Computed values

compound  symmetry  system  measured  functional  remark  result
B1 LuS  -  -  formation enthalpy = -416.6 kJ/mol (powder, 298 K, Knudsen effusion mass spectrometry with Gibbs-Duhem integration)  PW91  -  E_form -1.9 eV per atom
IrTi₃Si₄  Pm, no. 6  uniaxial strain ε = -3% along [001]  -  PBEsol  -  mean atomic volume 14 A^3/atom
PbSn₂Si₅  Cm, no. 8  -  -  MACE-MPA-0 (machine-learned potential)  -  E_form 0.2 eV per atom
ordered PdSi₀.₂₅Ge₀.₇₅  Pm, no. 6  -  -  PBE  -  mass per unit volume 8.597 g/cc; mean distance to the closest neighbouring atom 2.502 Å; lattice parameter along the a axis 5.784 Å; b-axis length 3.555 Å; unit cell dimension c 6.310 Å; β (conventional cell) 90.04 degrees
ordered Sc₀.₈Al₀.₂N  R3̄m, no. 166  uniaxial strain ε = +2.4% along [0001]  -  PBEsol  -  lattice parameter along the a axis 3.101 Å; unit cell dimension c 38.87 Å; mass per unit volume 4.261 g/cc; mean distance to the closest neighbouring atom 2.200 Å; shortest center-to-vertex distance in the N coordination polyhedron 2.128 Å; largest N–ligand distance in the first coordination shell 2.232 Å
β-NaFeO2-type MgSiN₂  -  (010) biaxial strain, ε = +2%  MgSiN2 (Pna21): smallest direct gap = 6.35 eV (film, optical transmittance)  LDA  -  calculated minimum direct energy gap 4.364 eV
In₃Ag₂Au₃Pd₄  P3̄m1, no. 164  external pressure of 12 GPa  -  PBEsol  -  density of states N(E) averaged over approximately E_F ± 0.4 eV 0.313 states/eV per atom
Sr2OI2  Cmmm  -  -  PBE  -  effective mass of electrons 0.65 m0
FeAsS  P21/c  -  -  PBE  doubtful  m_h* (harmonic average over directions) 1.770 m0
Al₃Zr₄  P6/mmm, no. 191  -  -  r²SCAN  -  density of states N(E) averaged over approximately E_F ± 0.2 eV 0.454 states/eV per atom
HfGe₂SiO₈  P2, no. 3  -  -  SevenNet-l3i5 (machine-learned potential)  -  shear modulus (VRH average) 88.17 GPa; isotropic Young's modulus in the Voigt–Reuss–Hill (VRH) scheme 232.7 GPa; Poisson's ratio ν_H in the Hill approximation 0.320; speed of sound (longitudinal, polycrystalline) 6.981 km s⁻¹; transverse acoustic velocity v_T in polycrystalline form 3.594 km s⁻¹; θ_D from the mean sound velocity 561.3 K
Ba2SrIrO6  Fm-3m  -  -  PW91  -  net spin moment 0.3 μB per atom
CuCl  I4₁/amd, no. 141  -  -  MACE-MPA-0 (machine-learned potential)  -  frequency of the lowest Γ-point optical mode (negative values denote imaginary frequencies) -64.69 cm^-1
HfZr₂Ba₃O₉  P4/mmm, no. 123  -  -  PBEsol  -  E_form -3.5 eV per atom
HfSiO4  F-43m  -  -  r²SCAN  doubtful  m_h* (harmonic average over directions) 1.969 m0
Y2InGaO6  P-6m2  at 8 GPa  -  PBEsol  -  mean atomic volume 13 A^3/atom
Ni₂PdIrSi₄  Pm, no. 6  +2% (010) biaxial strain, out-of-plane dimension fixed  -  PBEsol  -  density of states N(E) averaged over approximately E_F ± 0.2 eV 0.293 states/eV per atom; strain energy per atom 12.79 meV atom⁻¹; average in-plane stress (σ_xx + σ_yy)/2 (tensile > 0) 7.510 GPa
ordered Zn₀.₅Cd₀.₅Ge₀.₅Si₀.₅O₃  R3, no. 146  uniaxial strain ε = +3% along [0001]  -  r²SCAN  -  mean lateral strain ε_lat -0.323 %
CuBaTeF  P4/nmm, no. 129  -  -  PBEsol  without LO-TO splitting  top zone-centre optical mode 245 cm^-1
Zn₂RuSc  Fm3̄m, no. 225  -  -  PBE  -  mean atomic volume 16 A^3/atom
Zr2Br3Cl5  P1  -1% biaxial strain in the (001) plane  -  PET-MAD-S 1.6+D3(BJ) (machine-learned potential)  -  strain energy per atom 0.581 meV atom⁻¹; average in-plane stress (σ_xx + σ_yy)/2 (tensile > 0) -0.317 GPa
ordered W₀.₁₂₅Mo₀.₈₇₅  P2/m, no. 10  (100) biaxial strain, ε = -0.8%  -  MACE-MPA-0 (machine-learned potential)  -  mean atomic volume 16 A^3/atom
Hf3SnSe2S6  -  sheet, +3% biaxial strain in its plane  -  PBEsol  -  WF 6.4 eV
ordered Cd₀.₂Zn₀.₈S₀.₈Se₀.₂  R3m, no. 160  +1.5% (0001) biaxial strain, out-of-plane dimension fixed  -  PBEsol  -  m_h* (harmonic average over directions) 0.320 m0; strain energy per atom 4.168 meV atom⁻¹; average in-plane stress (σ_xx + σ_yy)/2 (tensile > 0) 2.323 GPa